According to r2SCAN, monoclinic NbO₄Y in P2₁, #4 (-2% biaxial strain in the (001) plane) has a calculated band gap of 3.1 eV. When unstrained NbO4Y (C2/c) is measured, the band gap is 4.1 eV (powder, absorption edge and luminescence excitation).
At the PBE level, orthorhombic CoFe₃ in Cmmm, #65 (+3% uniaxial strain along [010]) shows a calculated band gap of 0.0 eV.
At the vdW-DF level, tetragonal NbO₅W in I4mm, #107 shows a calculated band gap of 0.0 eV.
According to HSE06@PBE, monoclinic Bi₃SbSe₃Te₃ in Cm, #8 (+2% biaxial strain in the (001) plane) has a calculated band gap of 0.9 eV.
At the LDA level, B2 ClLi shows a calculated band gap of 4.5 eV. As measured, ClLi (rock salt, Fm-3m) has a band gap of 9.4 eV (mostly low-temperature values).
According to PBE, orthorhombic O₄TaV in Cmmm, #65 (-0.5% biaxial strain in the (100) plane) has a calculated band gap of 0.0 eV.
According to PBEsol, tetragonal FeSi₂ in P4/mmm, #123 (-0.75% uniaxial strain along [100]) has a calculated band gap of 0.0 eV. Measurements on unstrained FeSi2 (β, Cmce) find a band gap of 0.87 eV (pseudo-direct, approximate).
At the PBE+D3(BJ) level, rhombohedral Bi₂InS₆Sb in R3m, #160 shows a calculated band gap of 0.6 eV.
According to r2SCAN, MnFeCoSn in F-43m (on the lattice of MnFeCoGa) has a calculated band gap of 0.0 eV.
According to HSE06, LiNbO3-type ZnTiO3 in R3c has a calculated band gap of 4.5 eV. As measured, ZnTiO3 (R-3) has a band gap of 3.06 eV.
At the optB88-vdW level, orthorhombic B₂CTa₃ in Amm2, #38 shows a calculated band gap of 0.0 eV.
According to HSE06@PBE, hexagonal CO₂ in P6₂22, #180 (at 9 GPa) has a calculated band gap of 8.9 eV.
At the PBE0@PBE level, triclinic Cl₃CsSr in P1, #1 (on the lattice of CsSrBr3) shows a calculated band gap of 6.6 eV.
According to HSE06@PBE, hexagonal Ga₂SeTe in P6₃mc, #186 has a calculated band gap of 1.1 eV. As measured, GaTe0.5Se0.5 (alloy, monoclinic, C2/m) has a band gap of 1.8 eV (nanostructure, photoluminescence).
At the mBJ level, monoclinic O₆Si₂Ti in C2, #5 (at 10 GPa) shows a calculated band gap of 5.3 eV.
According to HSE06, tetragonal O₆Sr₂TiZr in I4/m, #87 (at 6 GPa) has a calculated band gap of 4.4 eV.
At the WC level, tetragonal AlIn₅P₆ in P-4m2, #115 (+2.4% uniaxial strain along [001], other dimensions held) shows a calculated band gap of 0.6 eV.
At the GW (G0W0@PBE) level, hexagonal La₂O₂S (+2.4% biaxial strain in the (10-10) plane) shows a calculated band gap of 4.4 eV.
According to LDA, tetragonal CdS₄Sc₂ in I-4, #82 has a calculated band gap of 2.1 eV. In experiments on CdS4Sc2 (spinel, Fd-3m), the band gap is 2.3 eV.
According to HSE06@PBE, trigonal MoTe₄W in P-3m1, #164 has a calculated band gap of 1.1 eV.
According to PBE0@PBE, chalcopyrite As₂CdGe (remark: doubtful: the gap is so narrow that the bands may be crossed or inverted) has a calculated band gap of 0.1 eV. Measurements on it find a band gap of 0.53 eV (chalcopyrite, 298 K).
According to SCAN, orthorhombic Ag₃Cu₃Sn₂ in Pmm2, #25 has a calculated band gap of 0.0 eV.
At the r2SCAN level, orthorhombic AgIn in Imma, #74 shows a calculated band gap of 0.0 eV.
According to HSEsol, rhombohedral GeSSeSn in R3m, #160 (at 2 GPa) (remark: doubtful: the step to a band edge, which was taken from another method's bands, may not hold here) has a calculated band gap of 0.4 eV.
According to rev-vdW-DF2, c-BN has a calculated band gap of 4.5 eV. As measured, it has a band gap of 6.4 eV (cubic).
According to HSEsol, hexagonal HfO₄Si in P-6m2, #187 (+1% biaxial strain in the (10-10) plane) has a calculated band gap of 6.3 eV. Experiment gives unstrained HfO4Si (amorphous) a band gap of 6.0 eV.
At the PBEsol level, MnS in I-4m2 shows a calculated band gap of 0.8 eV.
At the PBEsol level, hexagonal PtRu₂ in P-62m, #189 shows a calculated band gap of 0.0 eV.
At the PBE level, Hf2VCN2 in Immm (-1.2% biaxial strain in the (001) plane) (remark: doubtful) shows a calculated band gap of 0.0 eV.
At the r2SCAN+rVV10 level, rhombohedral N₈Si₅Zr in R-3m, #166 shows a calculated band gap of 2.1 eV.
According to WC, cubic Ga₃Nd in Pm-3m, #221 has a calculated band gap of 0.0 eV.
According to r2SCAN, Cd3ZnPbSeTe4 in C222 (on the lattice of Cd3ZnHgSeTe4) has a calculated band gap of 0.5 eV.